Calculated properties

MACE-MPA-0 (machine-learned potential) gives the V-Mo compound V2Mo3 [R-3m, no. 166] an incompressibility of 280 GPa.

When AgInSe2 (I-42d) is measured, the refractive index is 2.62 (chalcopyrite, at 10600 nm). LDA gives tetragonal silver indium selenide a reflectance R at λ = 589 nm of 32.42 %, a n(589 nm) of 3.040, an Im(ñ) at 589 nm of 1.293, a n(193 nm) of 1.717 and an Im(ñ) at 193 nm of 2.011.

r2SCAN gives Co2Pd2Ni [I4mm] a calculated E_gap of 0.00 eV.

PBEsol gives Zn2Ge2PAs3 [C2, no. 5] a me* of 0.04 m_e.

HSEsol predicts that Ta4Co7Ag [R-3m] (-2% uniaxial strain along [1-100]) has a magnetization M of 1.32 μB per atom.

r2SCAN+D3(BJ) predicts that Ta3SBr7 [Cm] (+1.5% uniaxial strain along [010]) has a unit-cell edge length a of 12.23 Å, a unit-cell parameter b of 7.193 Å, a c of 8.776 Å, a ρ of 6.780 g cm⁻³, a ⟨dNN⟩ of 2.555 Å and a minimum first-shell coordination distance d_min of Ta of 2.393 Å.

WC gives cesium lithium zirconium fluoride (CsLiZrF6) [P312, no. 149] (+3% biaxial strain in the (0001) plane) a calculated E_gap of 6.99 eV.

r2SCAN gives the Ti-Ta-Pt compound Ti5TaPt6 [Cmmm, no. 65] a N(E) within ~0.4 eV of EF of 0.867 states/eV per atom.

N12 predicts that WV2S2Se4 [P3m1, no. 156] (+4.5% shear strain between [11-20] and [1-100]) has a N(E) within ~0.2 eV of EF of 0.527 states/eV per atom, a spin polarization ratio near the Fermi energy of -3.62 % and a maximum spin magnetic moment on a single atom of 0.562 μ_B.

PBEsol gives Hf3ZrSb2As2 [P-3m1, no. 164] (+3% biaxial strain in the (10-10) plane) a mean atomic volume of 21.9 Å³/atom.

SevenNet-0 (machine-learned potential) predicts that BaCa2Ga4 [Immm] has a mean atomic volume of 28.0 Å³/atom.

PBEsol gives TiAl3-type Pd3In [I4/mmm, no. 139] (+3% uniaxial strain along [100]) a mean atomic volume of 15.8 Å³/atom.

PET-OMat-S (machine-learned potential) gives chromium molybdenum boride (CrMoB4) [P6/mmm, no. 191] an E_form of -0.32 eV per atom.

LDA predicts that the Sr-Ir-In compound SrIrIn [Pnma, no. 62] (remark: doubtful: it includes the strain energy of another functional's geometry) has an E_form of -0.39 eV per atom.

SevenNet-l3i5 (machine-learned potential) gives the Hf-Fe-Zn compound Hf2Fe2Zn [Immm, no. 71] an incompressibility of 147 GPa.

PBEsol gives Cs2LuScS4 [R-3m] an elastic tensor component C13 of 27.36 GPa, an elastic tensor component C33 of 106.2 GPa, an elastic tensor component C44 of 29.99 GPa, a VRH Poisson's ratio of 0.243, a longitudinal wave speed cL in a polycrystal of 4.257 km s⁻¹ and an aggregate shear-wave velocity VS of 2.481 km s⁻¹.

PBEsol predicts that the Ta-Mo compound TaMo15 [Pm-3m, no. 221] (remark: doubtful) has an elastic tensor component C44 of 107.7 GPa.

In experiments on GeO2 (P3121), the volume is 13.54 Å³/atom (298 K, diffraction). PBEsol gives alpha-quartz germanium dioxide a mean atomic volume of 13.6 Å³/atom.

PET-OMAD-S (machine-learned potential) predicts that In2Al3N3P2 [R3m] (+3% uniaxial strain along [0001], other dimensions held) has an elastic strain energy of 10.68 meV per atom and a σ (uniaxial, tension positive) of 6.927 GPa.

rVV10 gives bismuth sulfide (Bi3S4) [R-3m, no. 166] a N(E) within ~0.2 eV of EF of 0.361 states/eV per atom, an elastic tensor component C11 of 59.89 GPa, an elastic tensor component C12 of 60.91 GPa, an elastic tensor component C13 of 28.79 GPa, an elastic tensor component C33 of 39.44 GPa and an elastic tensor component C44 of 19.19 GPa.

PET-OMat-S (machine-learned potential) gives the W-Re-Mo-Sn compound W4ReMo3Sn4 [Amm2, no. 38] an E_form of 0.05 eV per atom.

PBEsol+U+SOC gives CeRu2Si2 [I4/mmm] a magnetization M of 0.06 μB per atom.

revM06 predicts that KNaBeGeBr6 [R3, no. 146] has a calculated E_gap of 6.13 eV.

EAM (force field) predicts that AgNi [P4/mmm] has an elastic tensor component C44 of 58.61 GPa, a VRH Poisson's ratio of 0.366, a longitudinal wave speed cL in a polycrystal of 4.316 km s⁻¹, an aggregate shear-wave velocity VS of 1.987 km s⁻¹ and an elastic Debye temperature θD of 273.0 K.